Calculated properties

| formula | space group | case | experiment | method | remark | result |
|---|---|---|---|---|---|---|
| Ga2PtMn | Fm-3m | on the lattice of MnCoGa2 | - | rSCAN | - | magnetization M 0.60 Bohr magnetons per atom |
| CuInO2 | R3m | - | - | DFT (PBEsol) | - | formation energy per atom -0.90 eV per atom |
| Zn2HgTe3 | P63mc | - | - | DFT (PBE) | - | effective mass of electrons 0.04 m0 |
| ordered In0.25Ga0.75N | Cm | +1% biaxial strain in the (100) plane | - | GLLB-SC | - | harmonic average of the effective mass of holes over crystal directions 0.437 m0 |
| silver(II) oxide (AgO) | P42/mmc | +1.6% biaxial strain in the (001) plane | unstrained AgO (C2/c): volume = 13.33 Å³/atom (diffraction) | DFT (PBEsol) | - | volume 14.5 A^3/atom |
| VWSi4 | F222 | - | - | DFT-LDA | - | formation energy per atom -0.43 eV per atom |
| bismuth monotelluride (BiTe) | R-3m | +2.25% biaxial strain in the (0001) plane | - | DFT (PBEsol) | doubtful | E_strained − E_unstrained 5.703 meV per atom |
| CSiO4 | F-43m | - | - | SevenNet-0 (machine-learned potential) | - | formation energy per atom -1.74 eV per atom |
| TiSiO4 | Cmmm | -0.8% biaxial strain in the (010) plane | - | TPSS | - | calculated energy band gap 1.29 eV |
| ordered Hf0.5Zr0.5O2 | Cmmm | - | - | PW91 | - | volume 12.9 A^3/atom |
| GeSiO4 | Cmmm | - | - | GW (G0W0@PBE) | - | calculated minimum vertical band gap 5.566 eV |
| LuTaO4 | P-4m2 | at 20 GPa | LuTaO4 (P2/c) at ambient pressure: volume = 11.92 Å³/atom (diffraction) | PET-OMAD-S (machine-learned potential) | doubtful | volume 10.0 A^3/atom |
| NbTaTi2N4 | P2/m | - | - | DFT (PBE) | - | cell length a 5.303 Å; unit cell dimension b 3.055 Å; cell length c 5.341 Å; crystallographic density D_x 8.654 g cm⁻³; mean nearest-neighbor separation 2.148 Å; conventional unit cell angle β 109.3 ° |
| zirconium monosulfide (ZrS) | P4/nmm | - | - | r2SCAN meta-GGA | - | DOS within ~0.2 eV of E_F 0.656 states/eV per atom |
| In6PAs2Sb3 | Cm | -0.5% biaxial strain in the (100) plane | - | r2SCAN meta-GGA | - | volume 26.1 A^3/atom |
| Al2GaInN4 | Pm | +1.2% biaxial strain in the (010) plane | - | DFT (PBEsol) | - | cell length a 5.316 Å; unit cell dimension b 3.194 Å; cell length c 5.683 Å; crystallographic density D_x 5.069 g cm⁻³; mean nearest-neighbor separation 1.938 Å; shortest N–neighbor distance in the first coordination shell 1.876 Å |
| MnBaGe | P4/nmm | - | ordered moment = 3.7 μB (for Mn, by neutron diffraction) | DFT-LDA | - | DOS within ~0.2 eV of E_F 0.634 states/eV per atom; largest atomic spin magnetic moment 3.117 μB |
| Au3LaBa2O7 | Pmmm | - | - | DFT (PBEsol) | - | DOS within ~0.4 eV of E_F 0.171 states/eV per atom |
| PtWS2Se2 | C2/m | - | - | DFT-LDA | - | DOS within ~0.2 eV of E_F 0.482 states/eV per atom |
| WCs2Br3I3 | R3m | - | - | SevenNet-l3i5 (machine-learned potential) | - | volume 41.6 A^3/atom |
| PbSiC2 | P3m1 | on the lattice of SnSiC2 | - | r2SCAN meta-GGA | - | effective mass of electrons 0.43 m0 |
| Ba2SnTiO6 | P4/mmm | - | - | r2SCAN meta-GGA | doubtful: it includes the strain energy of another functional's geometry | formation energy per atom -2.91 eV per atom |
| Y2Sc2AlN5 | I4/mmm | - | - | DFT (PBE) | doubtful: the gap is so narrow that the bands may be inverted | effective mass of electrons 0.18 m0 |
| ordered AlP0.25As0.75 | Amm2 | - | - | PBEsol0 | - | calculated energy band gap 2.72 eV |
| Al2Sc2YN5 | Imm2 | - | - | DFT (PBEsol) | doubtful: it includes the strain energy of another functional's geometry | formation energy per atom -1.55 eV per atom |
| GeY2Sb2Te7 | P3m1 | on the lattice of GeBi2Sb2Te7 | - | rev-vdW-DF2 | - | harmonic average of the effective mass of holes over crystal directions 0.404 m0 |
| As3N5 | Imm2 | - | - | DFT-LDA | - | effective mass of electrons 0.36 m0 |
| CuBr | - | sheet | - | rSCAN | - | calculated energy band gap 2.01 eV |
| Pt3HfTe8 | C2/m | - | - | PBE+D3(BJ) | - | bulk modulus B_0 54 GPa |
| potassium lutetium sulfide (KLuS2) | R-3m | - | volume = 24.61 Å³/atom (301 K, diffraction) | r2SCAN meta-GGA | - | volume 24.7 A^3/atom |
| CaZrO3 | P4mm | - | - | DFT (PBE) | - | effective mass of electrons 0.67 m0 |
| Pb3SiC2 | P3m1 | - | - | TPSS | doubtful: it includes the strain energy of another functional's geometry | formation energy per atom 0.59 eV per atom |